Experiment gives SbSiTe3 (R-3) a band gap of 0.6 eV (powder, optical absorption edge). According to GW (G0W0@r2SCAN), SbSiTe3 in R-3, #148 has a calculated direct gap E<sub>g</sub>^dir of 1.02 eV, a QP renormalization factor Z<sub>VBM</sub> of 0.76, a Z<sub>CBM</sub> of 0.77, a bandgap calculated with spin–orbit coupling (SOC) of 0.79 eV and a calculated E<sub>g</sub>^dir (with SOC) of 0.79 eV.

At the r2SCAN+rVV10 level, RbTlHfSe3 in P21/m shows a calculated direct gap E<sub>g</sub>^dir of 1.26 eV and a bandgap calculated with spin–orbit coupling (SOC) of 1.22 eV.